According to DFT (r2SCAN), TiV3O8 (P2/m, no. 10) has a net magnetic moment of 0.25 μB/atom.

At the DFT-PBEsol level, Fe3CoNi8 (Pmmm, no. 47) (-2.25% biaxial strain in the (100) plane) shows a net magnetic moment of 1.21 μB/atom.

At the DFT (r2SCAN) level, HfTiFe2H2 (Amm2) (remark: doubtful) shows a net magnetic moment of 0.38 μB/atom.

At the PW91 level, RuNbO4 (Cmmm) shows a net magnetic moment of 0.05 μB/atom.

At the WC level, Fe2Co4ZnSi (R-3m, no. 166) shows a net magnetic moment of 1.25 μB/atom.

According to DFT-PBEsol, Fe2Au3Ni3 (Pmmm) (on the lattice of Fe2Pt3Ni3) has a net magnetic moment of 0.97 μB/atom.

At the DFT (r2SCAN) level, Sr3ScMnO6 (C2/c) shows a net magnetic moment of 0.36 μB/atom.

According to PBE+U, CdV2P4O14 (P-1, no. 2) has a net magnetic moment of 0.19 μB/atom.

At the DFT-PBE level, Ba2GaFeO4F2 (I4/mmm) shows a net magnetic moment of 0.43 μB/atom.

At the DFT-PBE level, cubic lanthanum cobaltite (Pm-3m, no. 221) (remark: doubtful) shows a net magnetic moment of 0.32 μB/atom. Experimentally, LaCoO3 (perovskite, pseudocubic) has a saturation moment per atom of 0.7 μB (10 K, per Co, at 25 kOe in plane; epitaxial film, tensile-strained on SrTiO3/Si(100), SQUID magnetometry).

At the DFT (LDA) level, WVS2Te2 (P3m1, no. 156) (+1.5% biaxial strain in the (0001) plane) shows a net magnetic moment of 0.11 μB/atom.

According to DFT-PBEsol, a sheet of VNbTe4 has a net magnetic moment of 0.24 μB/atom.

At the DFT (r2SCAN) level, monoclinic copper(II) fluoride (-4.5% uniaxial strain along [001], other dimensions held) (remark: not the ground state) shows a net magnetic moment of 0.33 μB/atom.

At the DFT (LDA) level, BaMoS3 (P6_3/mmc, no. 194) (+1.6% biaxial strain in the (11-20) plane) shows a net magnetic moment of 0.25 μB/atom.

At the DFT-PBE level, L12-ordered Fe3Pt (at 9 GPa) (remark: doubtful) shows a net magnetic moment of 2.06 μB/atom. In the lab, Fe0.75Pt0.25 (Pm-3m) at ambient pressure shows a saturation moment per atom of 2.15 μB.

According to vdW-DF2, FeCo2Ni4Cu (Pmm2, no. 25) has a net magnetic moment of 1.00 μB/atom.

At the DFT-PBEsol level, Sr2RuNbO6 (I4/m, no. 87) shows a net magnetic moment of 0.10 μB/atom.

According to PBE+U, Sr2CaCr2O7 (Cmcm, no. 63) has a net magnetic moment of 0.00 μB/atom.

According to DFT (LDA), CsVMo2O8 (P-3m1) (at 8 GPa) has a net magnetic moment of 0.15 μB/atom.

According to DFT-PBE, MnRuCo2Pb2 (P-3m1, no. 164) has a net magnetic moment of 0.93 μB/atom.

According to DFT-PBEsol, LiScVS4 (P2/m, no. 10) has a net magnetic moment of 0.14 μB/atom.

According to hybrid DFT (HSE06), Pb2FeTaO6 (Pmm2) (remark: not the ground state) has a net magnetic moment of 0.50 μB/atom.

At the DFT-PBEsol level, MnCo3PbGa3 (R3, no. 146) (+1% biaxial strain in the (0001) plane) shows a net magnetic moment of 0.63 μB/atom.

At the revPBE level, PdNi3 (C2/m, no. 12) shows a net magnetic moment of 0.60 μB/atom. In the lab, Ni0.75Pd0.25 (alloy, Fm-3m) shows a saturation moment per atom of 0.59 μB.

According to rVV10, MnCoAl2 (P4/mmm) has a net magnetic moment of 0.36 μB/atom.

According to PBE+U, BaCuNiF7 (C2, no. 5) has a net magnetic moment of 0.00 μB/atom.

According to vdW-DF-cx, Re2FeCu (Pmm2, no. 25) (-2.4% uniaxial strain along [001]) has a net magnetic moment of 0.34 μB/atom.

At the SCAN level, MnFe2Co (Cmmm, no. 65) (+4.5% biaxial strain in the (100) plane) shows a net magnetic moment of 2.18 μB/atom.

According to WC, CoFe (Cmm2, no. 35) has a net magnetic moment of 2.14 μB/atom. Experiment gives CoFe (Pm-3m) a saturation moment per atom of 2.5 μB (0 K).

According to TPSS, vanadium dioxide (VO2) (Fm-3m, no. 225) has a net magnetic moment of 0.33 μB/atom.

At the DFT-PBE level, Mn2Co2N (Cmmm, no. 65) shows a net magnetic moment of 1.40 μB/atom.

At the DFT (r2SCAN) level, TlFeGeO4 (P213) shows a net magnetic moment of 0.00 μB/atom.